First-principles data

DFT-r2SCAN run on manganese fluoride MnF₃ (R3̄c) finished: largest atomic moment = 3.35 μB, magnetisation = 0.86 T, lead of parallel spins over the best other order = 23 meV per magnetic atom; vs observed: MnF3 (monoclinic, C2/c): ordered moment 4 μB (for Mn, 4.2 K)
DFT-r2SCAN run on sodium tungsten molybdenum oxide Na₂WMoO₆ (Fm3̄m) (remark: the magnetic order is undecided) finished: largest atomic moment = 0.18 μB, magnetisation = 0.04 T, size of the spin polarisation at Fermi level = 13 %
DFT-r2SCAN run on strontium tantalum vanadium oxide Sr₄Ta₃VO₁₂ (C2/m) finished: largest atomic moment = 1.91 μB, magnetisation = 0.09 T, size of the spin polarisation at Fermi level = 88 %
DFT-r2SCAN run on Ra₄SnBi intermetallic (I4mm) finished: largest atomic moment = 0.05 μB, magnetisation = 0.02 T, size of the spin polarisation at Fermi level = 11 %
r²SCAN+U run on calcium vanadium oxide CaV₂O₄ (P1̄) finished: largest atomic moment = 1.45 μB, magnetisation = 0.00 T; vs observed: CaV2O4 (antiferromagnetic low-temperature phase, P21/c): ordered moment 1.06 μB (for V, neutron powder diffraction)
r²SCAN+U run on yttrium copper oxide Y₂Cu₂O₅ (Pnma) finished: largest atomic moment = 0.62 μB, magnetisation = 0.00 T, lead of parallel spins over the best other order = -42 meV per magnetic atom
r²SCAN+U run on copper magnesium oxide Cu₂MgO₄ (Fd3̄m) finished: largest atomic moment = 1.02 μB, magnetisation = 0.65 T, lead of parallel spins over the best other order = 13.2 meV per magnetic atom
r²SCAN+U run on zinc iron aluminum oxide ZnFeAl₄O₈ (F4̄3m) finished: largest atomic moment = 3.31 μB, magnetisation = 0.00 T, lead of parallel spins over the best other order = -2 meV per magnetic atom